DFT results

G0W0+BSE run on CsIF₆ (cesium hexafluoroiodate(V)) (R3̄, no. 148), -1% equibiaxial strain in (101̄0) finished: binding energy Eb of the lowest-energy direct exciton = 2.248 eV, EX (lowest bright state) = 5.124 eV, refractive index at λ = 589 nm from the Bethe–Salpeter equation = 1.597
PBEsol run on CdAg₂SiSe₄ (I4̄2m, no. 121), [001] axis strained by +1%, remaining dimensions unchanged finished: strain energy = 0.555 meV/atom, σ_uniaxial (tensile > 0) = 0.711 GPa
HSE06 run on GaTiB (P6̄m2, no. 187), -0.5% equibiaxial strain in (0001) finished: theoretical VBM–CBM gap = 0.00 eV
LDA run on CaZn2SiGe (Cmcm) finished: formation energy per atom = -0.33 eV/atom
LDA run on ZrHfCN (Pmn2₁, no. 31) finished: mean density of states in a window of roughly ±0.2 eV centred on EF = 0.235 states/eV per atom
r2SCAN run on Al₄In₂P₃As₃ (P3m1, no. 156), -1% equibiaxial strain in (0001) finished: strain energy = 2.434 meV/atom, ⟨σ∥⟩ (tension positive) = -1.690 GPa
SevenNet-l3i5 (machine-learned potential) run on Cu₂Lu (Fd3̄m, no. 227) finished: longitudinal sound speed in the polycrystalline material = 3.547 km s⁻¹, speed of sound (shear waves, polycrystal) = 1.660 km s⁻¹, Debye characteristic temperature from elastic data = 218.9 K
PBEsol run on Si (P-62m) finished: volume per atom = 14.1 A^3/atom; vs experiment: Si (Fd-3m): volume 20.02 Å³/atom (298 K, diffraction)
HSE06 run on InCu₂Mg₃ (P4/mmm, no. 123) finished: bulk modulus K = 54 GPa
MS2 run on LiZrIrPb (F-43m) finished: electron effective mass = 5.21 m_0
MACE-MPA-0 (machine-learned potential) run on AuSc (P4/nmm, no. 129) finished: volume per atom = 20.5 A^3/atom; vs experiment: AuSc (Pm-3m): volume 19.14 Å³/atom (diffraction)
rev-vdW-DF2 run on Sn₂Au₂CuAg₃ (Amm2, no. 38) (remark: doubtful: it includes the strain energy of another functional's geometry) finished: formation energy per atom = -0.03 eV/atom
LDA run on In₂HgSrGe (I4mm, no. 107) finished: mean density of states in a window of roughly ±0.2 eV centred on EF = 0.311 states/eV per atom
OFR2 run on Ag₂Au₃Sr (P6/mmm, no. 191) finished: formation energy per atom = -0.36 eV/atom
r²SCAN+D3(BJ)-ATM+SOC run on Ti3S5Se (R3) finished: mean density of states in a window of roughly ±0.2 eV centred on EF = 0.083 states/eV per atom
r2SCAN run on Zn₃Hg₂SSe₄ (R3m, no. 160), +3.6% (112̄0) biaxial strain, out-of-plane dimension fixed (remark: without LO-TO splitting) finished: top zone-centre optical mode = 277 cm^-1
PBEsol run on MgTa2C (P63/mmc) finished: mean density of states in a window of roughly ±0.2 eV centred on EF = 0.361 states/eV per atom, arithmetic mean of the Voigt and Reuss shear moduli = 91.68 GPa, VRH-averaged elastic modulus E = 228.6 GPa, C11 = 303.7 GPa, C12 = 128.2 GPa, C13 = 70.41 GPa
r2SCAN run on YB₂C₂ (P4/mbm, no. 127), in the LaB₂C₂ lattice finished: mean density of states in a window of roughly ±0.2 eV centred on EF = 0.197 states/eV per atom
PBEsol run on Tl3NbO4 (Imm2) finished: formation energy per atom = -1.55 eV/atom
PBEsol run on Mg2BeHg3Se3Te3 (Cm) finished: bulk modulus K = 44 GPa
r2SCAN run on NbLaCa₂O₆ (R3, no. 146), -2% equibiaxial strain in (0001) (remark: without LO-TO splitting) finished: top zone-centre optical mode = 737 cm^-1
HISS run on ε-SnAg₃, -0.75% uniaxial deformation along [010] (remark: doubtful) finished: mean density of states in a window of roughly ±0.2 eV centred on EF = 0.205 states/eV per atom
PET-OMat-S (machine-learned potential) run on WTiZr (Imma, no. 74) finished: arithmetic mean of the Voigt and Reuss shear moduli = 32.21 GPa, VRH-averaged elastic modulus E = 89.75 GPa, polycrystalline Poisson's ratio ν (Hill average) = 0.393, longitudinal sound speed in the polycrystalline material = 4.383 km s⁻¹, speed of sound (shear waves, polycrystal) = 1.839 km s⁻¹, Debye characteristic temperature from elastic data = 233.0 K
HSE06 run on CoZr₂ (I4/mmm, no. 139), in the Ti₂Co lattice finished: lowest q = 0 optical phonon frequency ν_opt (minus sign if imaginary) = 181.9 cm^-1
rVV10 run on HfSSe (P3m1, no. 156), +2% (0001) biaxial strain, out-of-plane dimension fixed finished: strain energy = 8.777 meV/atom, ⟨σ∥⟩ (tension positive) = 2.786 GPa
LDA run on PbCdSn2Sb4 (I-4) finished: mean density of states in a window of roughly ±0.2 eV centred on EF = 0.454 states/eV per atom
PET-MAD-S 1.6 (machine-learned potential) run on Cd₄SSeTe₂ (Pmm2, no. 25) finished: volume per atom = 24.8 A^3/atom
HSE06 run on ScNb2Ru3 (P4/mmm), on the lattice of YNb2Ru3 finished: theoretical VBM–CBM gap = 0.00 eV
r²SCAN+rVV10 run on Pt₂FeNb (P4/mmm, no. 123), in the NbZnPt₂ lattice finished: magnetic moment per atom = 0.48 μB per atom
LDA run on τ-MnAl (P4/mmm) finished: lowest q = 0 optical phonon frequency ν_opt (minus sign if imaginary) = 298.8 cm^-1
PBE0 run on GaAl₄As₂Bi₃ (I4̄m2, no. 119) finished: theoretical VBM–CBM gap = 1.18 eV
HSE06 run on A15 V₃As (Pm3̄n, no. 223) finished: volume per atom = 12.8 A^3/atom